| Compound | Space group | Case | observed | Theory | Remark | Result |
|---|---|---|---|---|---|---|
| Al₂Mn₃Re | Amm2 | - | - | MACE-MPA-0 (machine-learned potential) | - | polycrystalline transverse sound velocity 3.229 km/s; elastic Debye temperature θD 459.9 K |
| CdSe₂Zn(112̄0) surface | R3m | t_film = 8.3 Å | - | r2SCAN | - | surface energy σ 0.33 J m⁻² |
| Al₄Mg₅Zn₄ | P1̄ | V(Mg)⁰ center (4-fold site), supercell size: 26 atoms | - | r2SCAN | - | mean radial displacement of the defect's first coordination shell (positive outward) -0.262 Å; maximum host-atom displacement 0.275 Å |
| WZ gallium arsenide | - | W(Ga) center, 1 in every 24 substituted | undoped GaAs (phase not stated): band gap = 1.42 eV (crystalline material) | EV93 | - | computed max. energy gap near EF 0.422 eV; computed ε(lowest unoccupied) − ε(highest occupied) 0.000 eV |
| AsBSi₂(110) surface | I4̄2d | t_film = 7.2 Å | - | LAK | - | work function 4.62 eV |
| Co₁₀MnNi | Pmm2 | - | - | PBEsol | doubtful | cell volume per atom 10.3 Å3/atom |
| GeO₆ScTa(100) surface | P4₂nm | t_film = 4.6 Å | - | r2SCAN | - | surface energy σ 1.12 J m⁻² |
| ZrTi3Se8 | - | neutral Se vacancy (next to 2 Ti and 1 Zr) in a sheet, 36-atom cell, from the pure elements | - | SCAN+rVV10 | doubtful: it includes the strain energy of another functional's geometry | formation enthalpy 1.88 eV |
| S₄SnZr(100) surface | P2₁ | t_film = 12.5 Å | - | PBEsol | - | surface energy σ 0.53 J m⁻² |
| Au13Cu3 | Amm2 | neutral Au vacancy (site 5 of 7), 32-atom cell | - | r2SCAN | - | density of states within about 0.4 eV of the Fermi energy 0.265 states/eV per atom |
| O₄RuW(100) surface | Cmmm | t_film = 10.2 Å | - | LDA | - | work function 5.88 eV |
| wolframite-type zinc molybdate | - | Ge(O) center (2-fold site), doped with 12.5% germanium | - | r2SCAN+D3(BJ) | doubtful: differences from other cells or methods may come from unequal k-meshes, smearings or other settings | maximum local spin moment 1.024 μB |
| HfSe₈Ti₂Zr | - | sheet | - | HSE06 | - | E_vac − E_CBM 5.17 eV |
| Pb2SSe | Fmmm | - | PbS0.5Se0.5 (alloy, Fm-3m): band gap = 0.33 eV (300 K) | r2SCAN | - | computed Eg 0.66 eV |
| O₆Sr₂TaTi | Fm3̄m | V(O)⁰ center, pure-element reservoirs, 30-atom supercell | - | BEEF-vdW | doubtful: it includes the strain energy of another functional's geometry | formation enthalpy 6.39 eV |
| BaSrCdAs2 | Cmc21 | - | - | r2SCAN | - | effective mass of electrons 0.15 m_0 |
| Cu₄NiPt₅(110) surface | P4/mmm | t_film = 7.7 Å | - | PBEsol | - | surface energy σ 2.19 J m⁻² |
| CuHfSc(100) surface | P4/nmm | t_film = 4.7 Å | - | N12 | - | surface energy σ 1.86 J m⁻² |
| FePRe(010) surface | Pnma | t_film = 3.7 Å | - | TM | - | work function 3.90 eV |
| Pt₄Rh₄V(110) surface | I4/mmm | t_film = 11.5 Å | - | HISS | doubtful: it includes the strain energy of another functional's geometry | surface energy σ 2.21 J m⁻² |
| BaCu₂O₂ | I4₁/amd | - | - | r2SCAN0 | - | computed max. energy gap near EF 3.534 eV; computed ε(lowest unoccupied) − ε(highest occupied) 3.534 eV |
| AuMg₂Rh | Fm3̄m | - | - | r2SCAN+SOC | - | cell volume per atom 15.7 Å3/atom |
| FeGe₂Nb(100) surface | P4/nmm | t_film = 7.2 Å | - | HSE06 | doubtful: it includes the strain energy of another functional's geometry | surface energy σ 2.17 J m⁻² |
| In₄Sn₅(010) surface | C2/m | t_film = 9.6 Å | - | HSE06 | doubtful | density of states within about 0.2 eV of the Fermi energy 0.351 states/eV per atom |